LiBaBS3 (P21/c): theory against experiment

### Volume
| source | value | notes |
|---|---|---|
| r2SCAN+rVV10 | 21.19 Å³/atom | calculated |
| DFT-r2SCAN | 21.63 Å³/atom | calculated |
| lab | 21.44 Å³/atom | diffraction |